Crystal, Symmetry, System, Theory, Remark, Result, experiment
YAB (YAl₃B₄O₁₂), -, "In_B (site 1 of 2), 1 out of 8", DD-RSH-CAM, -, theoretical largest energy gap near the Fermi level 8.608 eV; theoretical energy separation between the highest filled and lowest empty states 8.608 eV, undoped YAl3B4O12 (R32): optical gap = 7.29 eV (vacuum-ultraviolet transmission cutoff)
wurtzite beryllia, P6₃mc, "Zn_Be, 1 out of 36", DFT (r2SCAN), -, theoretical largest energy gap near the Fermi level 7.522 eV; theoretical energy separation between the highest filled and lowest empty states 7.522 eV, "undoped BeO (wurtzite, P63mc): band gap = 10.6 eV"
MgY₂O₄, Imma, -, HSE12, -, theoretical largest energy gap near the Fermi level 5.682 eV; theoretical energy separation between the highest filled and lowest empty states 5.682 eV, -
delafossite copper(I) gallium oxide, R-3m, -, hybrid DFT (HSE06), -, theoretical largest energy gap near the Fermi level 2.414 eV; theoretical energy separation between the highest filled and lowest empty states 2.414 eV, "band gap = 2.55 eV (powder, optical absorption)"
Cu₂GaAlS₄, I-42m, "As_S, 1 out of 16", DFT-PBEsol, -, theoretical largest energy gap near the Fermi level 0.570 eV; theoretical energy separation between the highest filled and lowest empty states 0.000 eV, -
Mg2BiAsO6, Cmcm, -, hybrid DFT (HSE06), -, theoretical largest energy gap near the Fermi level 4.863 eV; theoretical energy separation between the highest filled and lowest empty states 4.863 eV, -
MgCd3STe3, P3m1, "P substituting for S, 1 in 4", HLE17, -, theoretical largest energy gap near the Fermi level 1.677 eV; theoretical energy separation between the highest filled and lowest empty states 0.000 eV, -
lithium yttrium double tungstate, P2/c, "Cu_Li, 1 out of 4", DFT (r2SCAN), -, theoretical largest energy gap near the Fermi level 1.428 eV; theoretical energy separation between the highest filled and lowest empty states 1.428 eV, -
InSnVBr₆, P312, "Cd_In, 1 out of 6", r²SCAN50, -, theoretical largest energy gap near the Fermi level 2.259 eV; net magnetic moment of the simulation cell (spin only) 13 Bohr magnetons; maximum local spin moment 2.654 Bohr magnetons, -
2H-copper(I) aluminate, P6₃/mmc, "Se_O, 1 out of 16", hybrid DFT (HSE06), -, theoretical largest energy gap near the Fermi level 2.693 eV; theoretical energy separation between the highest filled and lowest empty states 2.693 eV, -
GaAlNSb, Cc, "O_N, 1 out of 8", hybrid DFT (HSE06), -, theoretical largest energy gap near the Fermi level 0.329 eV; theoretical energy separation between the highest filled and lowest empty states 0.000 eV, -
Cu₂HgBr₃I, P1, "Te_I, 1 out of 5", DFT-PBEsol, -, theoretical largest energy gap near the Fermi level 0.319 eV; theoretical energy separation between the highest filled and lowest empty states 0.000 eV, -
Mg₂Zn₅STe₆, R3m, "neutral S_Te (site 1 of 6), 42 atoms/cell", hybrid DFT (HSE06), "doubtful: the cells may differ in a second way, such as a distortion that only some of them made, so their differences needn't come from the stated change", theoretical largest energy gap near the Fermi level 1.789 eV; theoretical energy separation between the highest filled and lowest empty states 1.789 eV, -
MgCd₅S₂Te₄, P1, "neutral V_Te (site 2 of 4), 24 atoms/cell", hybrid DFT (HSE06), -, theoretical largest energy gap near the Fermi level 1.616 eV; theoretical energy separation between the highest filled and lowest empty states 1.616 eV, -
SrLa₂P₂N₆, P-1, "neutral V_P, 33 atoms/cell", DFT-PBEsol, doubtful, theoretical largest energy gap near the Fermi level 0.894 eV, -
MgZn₅S₅Se, R3m, "neutral Seᵢ, 48 atoms/cell", SCAN+rVV10, -, theoretical largest energy gap near the Fermi level 1.754 eV; theoretical energy separation between the highest filled and lowest empty states 1.754 eV, -
sodium tetrabromogallate, Pnma, "neutral V_Na, 24 atoms/cell", DFT (r2SCAN), -, theoretical largest energy gap near the Fermi level 4.075 eV; theoretical energy separation between the highest filled and lowest empty states 0.000 eV, -
BaZrAs2O8, P-3, "Ge substituting for As, 1 in 6", DFT-PBEsol, -, theoretical largest energy gap near the Fermi level 4.021 eV; theoretical energy separation between the highest filled and lowest empty states 0.000 eV, -
Y₂Sc₄InN₇, C2/m, "neutral V_N (next to 5 Sc and 1 Y), 42 atoms/cell", hybrid DFT (HSE06), -, theoretical largest energy gap near the Fermi level 1.099 eV; theoretical energy separation between the highest filled and lowest empty states 0.000 eV, -
wurtzite magnesium selenide, P6₃mc, "neutral Mg_Se, 36 atoms/cell", TPSS, doubtful: a label or description may not fit the structure that was computed, theoretical largest energy gap near the Fermi level 2.003 eV; theoretical energy separation between the highest filled and lowest empty states 0.000 eV, "undoped MgSe (zinc blende, F-43m): band gap = 4.05 eV (300 K)"
orthorhombic silicon(IV) sulfide, Ibam, "Ru_Si, 1 out of 16", HSEsol, -, theoretical largest energy gap near the Fermi level 1.817 eV; theoretical energy separation between the highest filled and lowest empty states 1.817 eV; net magnetic moment of the simulation cell (spin only) 2 Bohr magnetons; maximum local spin moment 1.234 Bohr magnetons, -
Mg₂Cd₄SSe₅, Pm, "neutral V_Se (site 5 of 5), 48 atoms/cell", DFT (LDA), -, theoretical largest energy gap near the Fermi level 1.083 eV; theoretical energy separation between the highest filled and lowest empty states 1.083 eV, -
Cs₂CaMnF₆, Fm-3m, -, vdW-DF2, -, theoretical largest energy gap near the Fermi level 2.557 eV; theoretical energy separation between the highest filled and lowest empty states 2.557 eV, -
BaMg₂Sb₂, C2/c, "Te_Sb, 1 out of 16", hybrid DFT (HSE06), -, theoretical largest energy gap near the Fermi level 1.375 eV; maximum local spin moment 0.022 Bohr magnetons, -
gamma-Y2Si2O7, P21/c, "Cd substituting for Y, 1 in 8", DFT (r2SCAN), -, theoretical largest energy gap near the Fermi level 5.036 eV; theoretical energy separation between the highest filled and lowest empty states 0.000 eV, -
Sn3PtS7Te, R3m, "Bi substituting for Sn, 1 in 6", r²SCAN+D3(BJ), -, theoretical largest energy gap near the Fermi level 0.232 eV; theoretical energy separation between the highest filled and lowest empty states 0.000 eV, -
β-As2Te3, R-3m, "Pt substituting for Te (3-fold site), 1 in 21", M06, -, theoretical largest energy gap near the Fermi level 1.082 eV; theoretical energy separation between the highest filled and lowest empty states 1.082 eV, undoped As2Te3 (C2/m): band gap = 1.0 eV (298 K)
BaSr₂CaSe₄, P2/m, "Sb_Se (next to 2 Ba, 1 Ca and 3 Sr), 1 out of 16", DFT (LDA), -, theoretical largest energy gap near the Fermi level 1.258 eV; theoretical energy separation between the highest filled and lowest empty states 0.000 eV, -
Ba₃Sc₄O₉, R-3m, -, DFT-PBEsol, -, theoretical largest energy gap near the Fermi level 3.481 eV; theoretical energy separation between the highest filled and lowest empty states 3.481 eV, -
CsK₂InCl₆, R3, "Na_K (site 2 of 2), 1 out of 6", DD-r²SCANH, -, theoretical largest energy gap near the Fermi level 7.560 eV; theoretical energy separation between the highest filled and lowest empty states 7.560 eV, -
In₂Al₄P₅Sb, Cm, -, GW (G₀W₀@r²SCAN), -, theoretical largest energy gap near the Fermi level 1.075 eV; theoretical energy separation between the highest filled and lowest empty states 1.075 eV, -
Mo₄S₂Se₃Te₃, P1, "Cl_Te (site 3 of 3), 1 out of 6", HSE06+D3(BJ), -, theoretical largest energy gap near the Fermi level 0.684 eV, -